compound, symmetry, case, functional, remark, result, measured
SnZnO3, R32, -, DFT (PBEsol), -, cell parameter a 5.278 angstrom; c 14.22 angstrom; mass density 6.740 g/cm3; mean NN distance 2.033 angstrom; distance from tin to the closest atom in its first coordination shell 2.041 angstrom; distance from Sn to its farthest first-shell neighbor 2.143 angstrom, -
Mo2HfSi6, C222, -, DFT (r2SCAN), -, cell parameter a 4.804 angstrom; b lattice parameter 8.156 angstrom; c 6.514 angstrom; mass density 7.012 g/cm3; mean NN distance 2.550 angstrom, -
In2BAlN4, I-4, -, DFT (PBEsol), -, average electron effective mass 0.21 m₀, -
GaInO3, R32, -, DFT (PBEsol), doubtful, harmonic average of the effective mass of holes over crystal directions 2.447 m₀, -
NiTiSi2, P4/mmm, "biaxial ε_∥ = -1.5%, (001) plane", DFT (PBEsol), -, cell parameter a 3.718 angstrom; c 3.547 angstrom; mass density 5.509 g/cm3; mean NN distance 2.570 angstrom; distance from titanium to the closest atom in its first coordination shell 2.570 angstrom; distance from Ti to its farthest first-shell neighbor 2.629 angstrom, -
rock-salt TiN, Fm-3m, "+3% biaxial strain in the (001) plane, other dimensions held", DFT (PBE), -, mean NN distance 2.124 angstrom; distance from titanium to the closest atom in its first coordination shell 2.124 angstrom; distance from Ti to its farthest first-shell neighbor 2.187 angstrom, -
TiPbN2, R-3m, pressure: 4 GPa, DFT (PBE), -, V/N 12.9 Å^3/atom, -
AgSbF2Br2, P4mm, "biaxial ε_∥ = +1%, (001) plane", DFT (LDA), doubtful: it relaxed to a cell whose proportions differ from the given one's by over 8%, N(E) within ~0.2 eV of E_F 0.093 states/eV per atom; strain energy 0.922 meV/atom; average in-plane stress (σ_xx + σ_yy)/2 (tensile > 0) 0.739 GPa, -
SnHfSr2O6, P4/mmm, pressure: 4.5 GPa, DFT (PBE), -, relative volume change -2.725 %, -
SnSi2Ge3, Imm2, [001] axis strained uniaxially by -1%, GFN1-xTB (tight binding), -, V/N 24.4 Å^3/atom, -
TiHfSi2, Cmmm, -, DFT (PBE), -, calculated energy band gap 0.00 eV, -
Nb3Sr2BaO9, P4/mmm, "biaxial ε_∥ = -2.25%, (001) plane", DFT (PBEsol), -, strain perpendicular to the (001) plane 1.438 %, -
Nb3Hf3CN5, P2/m, -, DFT (PBE), -, heat of formation -1.46 eV/atom, -
Ag4GaAl7, R3m, -, MACE-MPA-0 (machine-learned potential), -, B_0 71 GPa, -
ReMoTe4, P-6m2, -, rVV10, -, V/N 26.8 Å^3/atom, -
corundum V2O3, -, -, r2SCAN+rVV10, -, net magnetization 0.80 μB per atom, -
A-type Y2O3, -, [11-20]–[0001] shear strain: +1.5%, SevenNet-l3i5 (machine-learned potential), -, strain energy 0.703 meV/atom; σ_shear 1.079 GPa, -
CaCl2, Fm-3m, "biaxial ε_∥ = +1%, (001) plane", HSE06+D3(BJ), -, calculated energy band gap 6.23 eV, "unstrained CaCl2 (Pnnm): band gap = 10.5 eV (single crystal, XPS and quantum yield)"
cubic MoBaO3, -, pressure: 6 GPa, DFT (PBE), -, V/N 13.0 Å^3/atom, -
TiHfSrBaO6, Pmmm, -, DFT (PBEsol), -, heat of formation -3.35 eV/atom, -
L12 In3Sc, -, -, DFT (PBEsol), doubtful, mean Fermi velocity ⟨v_F⟩ 5.750 10⁵ m/s, -
Fe4Pd2PtMn, Pmmm, -, MACE-MPA-0 (machine-learned potential), -, Hill-averaged shear modulus G_H 69.34 GPa; VRH Young's modulus 180.9 GPa, -
InGe2TaTe8, Cm, [010] axis strained uniaxially by -0.75%, PBE+D3(BJ), -, N(E) within ~0.4 eV of E_F 0.338 states/eV per atom; strain energy 0.427 meV/atom; applied uniaxial stress (σ > 0 for tension) -0.457 GPa, -
VBiO4, Cmmm, -, PET-OMAD-S (machine-learned potential), -, V/N 12.7 Å^3/atom, VBiO4 (Pbcn): volume = 13.51 Å³/atom (diffraction)